Simulation summary

At the PBEsol level, Li2MnO2F [Cc, No. 9] (+1% biaxial strain in the (001) plane) (remark: doubtful: the gap is so narrow that the bands may be inverted) shows an electron band mass of 0.61 m0.

At the LDA level, YAl3B2N6 [P3m1, No. 156] shows an electron band mass of 1.54 m0.

According to PBE, Ge3Si3N8 [Cc, No. 9] (+1% biaxial strain in the (100) plane) has an electron band mass of 0.36 m0.

At the PW91 level, Li2TaNbO6 (lithium tantalum niobium oxide) [R-3, No. 148] (+1% uniaxial strain along [1-100]) (remark: doubtful) shows an electron band mass of 0.60 m0.

At the LDA level, SrSnBr4 (strontium tin bromide) [P4/nmm, No. 129] (at 4 GPa) shows an electron band mass of 0.44 m0.

At the PBE level, LiZnPO4 [I-4] (+2% uniaxial strain along [001], other dimensions held) shows an electron band mass of 0.53 m0.

According to PBEsol, an atomically thin sheet of InSe (indium selenide) (+1% uniaxial strain along a shortest lattice vector) has an electron band mass of 0.31 m0.

As measured, unstrained CdGa2Se4 (I-4) has an electron mass of 0.14 m_e (single crystal, 13 K, analysis of measured exciton spectra). According to PBE, defect chalcopyrite CdGa2Se4 [I-4, No. 82] (+1.5% biaxial strain in the (110) plane) has an electron band mass of 0.14 m0.

According to PBE+D3(BJ), PbZnTe2 (lead zinc telluride) [P-6m2, No. 187] has an electron band mass of 0.10 m0.

At the r2SCAN level, cristobalite-type BPO4 shows an electron band mass of 0.56 m0.

According to PBEsol, In2GaAlO6 [Cm] (+4.5% biaxial strain in the (001) plane) has an electron band mass of 0.20 m0.

According to rev-vdW-DF2, PAsO4 [Pnma, No. 62] (-2.4% biaxial strain in the (001) plane, other dimensions held) has an electron band mass of 1.10 m0.